First-principles data

crystal & symmetry & functional & result & measured \\
\hline
AcIF2 & P-3m1 & HSE06 & theoretical direct band gap 5.40 eV; theoretical E_gap with SO coupling 5.02 eV; theoretical minimum direct band gap with spin-orbit coupling 5.02 eV & - \\
TlPaWO6 & Imma & HSE06 & theoretical direct band gap 3.45 eV; theoretical E_gap with SO coupling 3.25 eV; theoretical minimum direct band gap with spin-orbit coupling 3.35 eV & - \\
NaLiPb2Cl6 & R3 & HSE06 & theoretical direct band gap 5.22 eV; theoretical E_gap with SO coupling 4.06 eV; theoretical minimum direct band gap with spin-orbit coupling 4.17 eV & - \\
BaInCl3 & P2_1/m & HSE06 & theoretical direct band gap 4.11 eV; theoretical E_gap with SO coupling 4.03 eV & - \\
lithium peroxide & C2/m & GW (G0W0@r²SCAN) & theoretical direct band gap 6.91 eV; QP weight at the VBM 0.78; quasiparticle residue at the bottom of the conduction band 0.81 & Li2O2 (P63/mmc): optical gap 3.0 eV (powder, 295 K, UV/Vis diffuse reflectance) \\
Na3LiP2O7 & C222_1 & HSE06 & theoretical direct band gap 7.04 eV; theoretical E_gap with SO coupling 6.93 eV & - \\
CsGdP4O12 & P2_1/c & HSE06 & theoretical direct band gap 7.57 eV & - \\
LaAgSeS & R-3m & r²SCAN+rVV10 & theoretical direct band gap 2.10 eV & - \\
RaW(PO4)2 & C2/m & HSE06 & theoretical direct band gap 1.75 eV & - \\
Cs2RbTlI4 & P2/m & HSE06 & theoretical direct band gap 4.32 eV; theoretical E_gap with SO coupling 3.85 eV; theoretical minimum direct band gap with spin-orbit coupling 3.91 eV & - \\
Rb2FeCrSe4 & Fddd & HSE06 & theoretical direct band gap 1.79 eV & - \\
MgMnTe4 & P2_1/c & HSE06 & theoretical direct band gap 1.27 eV; theoretical E_gap with SO coupling 1.09 eV & - \\